Simulation summary

Calculations on TlBiSe2 in I4/mcm with DFT (r2SCAN) yield an average volume per atom of 30.7 Å³/atom.
In experiments on LiBGeO4 (I-4) at ambient pressure, the volume is 9.99 Å³/atom (diffraction). With PET-OMAD-S (machine-learned potential), we obtain for LiBGeO₄ in I4̄, #82 (under an applied pressure of 6 GPa) an average volume per atom of 9.5 Å³/atom.
Experiment gives LiF (Fm-3m) a bulk modulus of 67 GPa (298 K). With PET-OMAD-S (machine-learned potential), we obtain for lithium fluoride a K0 of 86 GPa.
Calculations on TaVC₂ in P6̄m2, #187 (in the unit cell of TaNbC₂) with DFT (PBE) yield a magnetic moment of 0.26 μB/atom.
With DFT (PBEsol), we obtain for CuLaO2 in C2/m a Debye temperature from elastic constants of 286.2 K.
With PET-OMAD-S (machine-learned potential), we obtain for NiRu2Al3 in P-3m1 a Hill shear modulus of 110.5 GPa, an isotropic Young's modulus in the Voigt–Reuss–Hill (VRH) scheme of 278.1 GPa, a maximum phonon frequency at Γ (simulation cell) of 354.2 cm^-1, a mixing enthalpy with respect to Pm3̄m RuAl and Pm3̄m NiAl of -63.08 meV/atom, a Voigt-Reuss-Hill Poisson ratio ν_VRH of 0.259 and a longitudinal wave velocity of the polycrystalline aggregate of 6.728 km s⁻¹.
With DFT (PBEsol), we obtain for Sc₄SN₃ in Pm3̄m, #221 a crystal density of 4.158 g/cc, a nearest-neighbor distance averaged over all atoms of 2.332 Å, a cell parameter a of 4.663 Å, a mean nearest-neighbour (NN) distance of sulfur for a coordination number of 6 of 2.332 Å and a mean nearest-neighbour (NN) distance of nitrogen for a coordination number of 6 of 2.332 Å.
Calculations on MgCdHgS3 in P3m1 with DFT (PBE) yield a directional harmonic mean hole mass ⟨1/mh*⟩⁻¹ of 0.279 m0.
As measured, SrPd2Si2 (I4/mmm) has a = 4.31 Å. Calculations on SrPd₂Si₂ in I4/mmm, #139 with DFT (PBEsol) yield a cell parameter a of 4.267 Å, a lattice parameter c of 9.952 Å, a crystal density of 6.536 g/cc and a nearest-neighbor distance averaged over all atoms of 2.624 Å.
With DFT (PBEsol), we obtain for KYSe₂ in R3̄m, #166 (in the unit cell of KYS₂) a directional harmonic mean hole mass ⟨1/mh*⟩⁻¹ of 0.378 m0.
Calculations on BeZnSeTe in P3m1 (-0.5% biaxial strain in the (0001) plane) with HSE06+D3(BJ) yield a calculated Eg (direct) of 2.441 eV.
Calculations on Cu3Au-type Pt₃In with DFT (PBE) yield a formation energy of -0.34 eV per atom.
With PET-OMAD-S (machine-learned potential), we obtain for ordered Mg₀.₂₅Zn₀.₇₅Se in P4̄3m, #215 a Hill shear modulus of 23.46 GPa, an isotropic Young's modulus in the Voigt–Reuss–Hill (VRH) scheme of 61.89 GPa, a maximum phonon frequency at Γ (simulation cell) of 296.2 cm^-1, a mixing enthalpy with respect to F4̄3m ZnSe and F4̄3m MgSe of 11.89 meV/atom, a Voigt-Reuss-Hill Poisson ratio ν_VRH of 0.319 and a longitudinal wave velocity of the polycrystalline aggregate of 4.299 km s⁻¹.
Calculations on HfTi₂C₃ in I4/mmm, #139 with DFT (PBE) yield a DOS within ~0.2 eV of EF of 0.139 states/eV per atom.
With DFT (PBEsol), we obtain for rhombohedral sodium azide (+3% strain applied along the [112̄0] axis) (remark: without LO-TO splitting) a maximum zone-center phonon frequency (no LO-TO splitting) of 2242 cm^-1.
As measured, Na3As (P63/mmc) has a bulk modulus of 24.5 GPa (α). With DFT (PBEsol), we obtain for trisodium arsenide in P6₃/mmc, #194 a K0 of 23 GPa.
With WC, we obtain for MAX-phase Ti₂AlN an average volume per atom of 12.9 Å³/atom.
Calculations on AlBN₂ in R3m, #160 ((0001) plane strained biaxially by +1.6%) with SevenNet-0 (machine-learned potential) yield an E(ε) − E(0) of 6.639 meV/atom and an average of the two in-plane principal stresses (tension taken as positive) of 7.827 GPa.
Calculations on sodium plumbite in I4/mmm, #139 with DFT (PBE) yield a DOS within ~0.2 eV of EF of 0.335 states/eV per atom.
With DFT (r2SCAN), we obtain for osmium in P6₃/mmc, #194 (under an applied pressure of 4.5 GPa) a (ρλ)_ab of 6.459 10⁻¹⁶ Ω m² and a product of resistivity and electron mean free path along the c direction of 4.312 10⁻¹⁶ Ω m².
Calculations on SrAgP in P6₃/mmc, #194 with PET-OMAD-S (machine-learned potential) yield a K0 of 60 GPa.
Calculations on Si2N in P42/mnm with PET-OMat-S (machine-learned potential) yield an average volume per atom of 20.9 Å³/atom.
With DFT (r2SCAN), we obtain for Mo₃Al₅ in P4/mmm, #123 (remark: without LO-TO splitting) a maximum zone-center phonon frequency (no LO-TO splitting) of 375 cm^-1.
Calculations on RbS₂ in I4/mmm, #139 with DFT (PBEsol) yield a crystal density of 2.847 g/cc, a nearest-neighbor distance averaged over all atoms of 2.392 Å, a cell parameter a of 4.572 Å, a lattice parameter c of 8.346 Å and an average distance from the S site to its first coordination shell of 2.001 Å.
With DFT (r2SCAN), we obtain for Ti₂RuC in P6₃/mmc, #194 a calculated energy gap of 0.00 eV.
Calculations on AlBP2 in R3m with PET-MAD-S 1.6 (machine-learned potential) yield an average volume per atom of 15.9 Å³/atom.
Calculations on TiMoN in P3m1, #156 with DFT (PBEsol) yield a Debye temperature from elastic constants of 620.8 K.
Calculations on LuRh₃B in Pm3̄m, #221 with DFT-LDA yield a DOS within ~0.2 eV of EF of 0.639 states/eV per atom.
Calculations on ordered Hg₀.₅Cd₀.₅S in P3m1, #156 with DFT (PBEsol) (remark: doubtful: the gap is so narrow that the bands may be crossed or inverted) yield a calculated Eg (direct) of 0.122 eV.
Calculations on ordered Li₂Se₀.₅S₀.₅ in R3̄m, #166 (superlattice period 2 + 2) with PET-OMat-S (machine-learned potential) yield a formation energy of -1.31 eV per atom.
Calculations on Hf2TiTaN4 in I-4m2 with PET-MAD-S 1.6 (machine-learned potential) (remark: without LO-TO splitting) yield a maximum zone-center phonon frequency (no LO-TO splitting) of 543 cm^-1.
As measured, TlBiTe2 (R-3m) has a density of 8.15 g/cm³ (X-ray density) and a = 4.526, c = 23.12 Å (X-ray diffraction). Calculations on thallium bismuth ditelluride in R3̄m, #166 with DFT (PBEsol) yield a crystal density of 8.221 g/cc, a nearest-neighbor distance averaged over all atoms of 3.188 Å, a cell parameter a of 4.501 Å, a lattice parameter c of 23.09 Å and an average distance from the Bi site to its 6 nearest neighbors of 3.141 Å.